Computed values

r2SCAN+U run on Bi2MnTiO6 (space group P1) finished: net magnetic moment = 0.00 μB/atom
phonons alone in r2SCAN, at 300 K run on BeSc2Si3 (space group P6/mmm, hexagonal), spin-orbit: if heavy finished: phonon-limited resistivity at 300 K in r2SCAN, with any correction for spin-orbit coupling = 20.74 μΩ cm, mean free path of electrons at 300 K in r2SCAN, with any correction for spin-orbit coupling = 16.5 nm
r2SCAN run on BrI2Li2Rb (space group Imm2, orthorhombic) finished: shear modulus = 5 GPa, Young's modulus = 14 GPa
r2SCAN+rVV10 run on CsF3Pb (space group Ima2, orthorhombic) finished: volume = 21.0 Å³/atom; vs measured: CsF3Pb (Pm-3m): volume = 22.12 Å³/atom (diffraction)
r2SCAN run on BiTl(001) surface (space group P21/m, monoclinic) finished: work function = 3.61 eV
r2SCAN run on CuLuO2 (space group P63/mmc, hexagonal) finished: lattice thermal conductivity in its best direction at 300 K by the Boltzmann equation in r2SCAN = 23.91 W/(m K)
r2SCAN+rVV10 run on wurtzite BBi finished: density = 8.93 g/cm³, energy above competing phases = 765 meV/atom, cohesive energy = 3.63 eV/atom
HSE06 run on Ge3Na2P4S4Zn3 (space group P-4, tetragonal) finished: volume = 21.9 Å³/atom